Al2W3O12 [Pbcn] was studied in HSE06+D3 (remark: D3 may have made this false), where its a-axis lattice constant equals 12.472 Å, its length of lattice vector b equals 9.019 Å and its lattice parameter c equals 9.097 Å.

Within r²SCAN, CsCl-type LaAg is found to have an a-axis lattice constant of 3.816 Å. Measurements on LaAg (Pm-3m) find a = 3.792 Å (1.8 K, neutron diffraction).

Zn<sub>2</sub>MoO<sub>4</sub>(SeO<sub>3</sub>) [#4] was studied in GGA-PBEsol, where its a-axis lattice constant equals 5.131 Å, its length of lattice vector b equals 8.367 Å, its lattice parameter c equals 7.216 Å and its unit cell parameter beta equals 99.45 deg.

Within revTPSS, cubic perovskite BaTiO<sub>3</sub> is found to have an a-axis lattice constant of 3.996 Å. As measured, BaTiO3 (Pm-3m) has a = 4.012 Å (cubic perovskite, phase stable above 393 K).